B2 VRu in Pm-3m, -1% biaxial strain in the (001) plane by PBE => cell volume per atom 13.5 Å³ per atom; vs measured: unstrained VRu (Pm-3m): volume 13.50 Å³/atom (diffraction)
Be<sub>2</sub>ZnF<sub>6</sub> in C222, biaxial ε<sub>∥</sub> = +0.8%, (001) plane by PBEsol => reciprocal of the direction-averaged inverse hole effective mass 3.728 m_0, strain energy 0.225 meV atom⁻¹, avg. in-plane stress (+ = tension) 0.373 GPa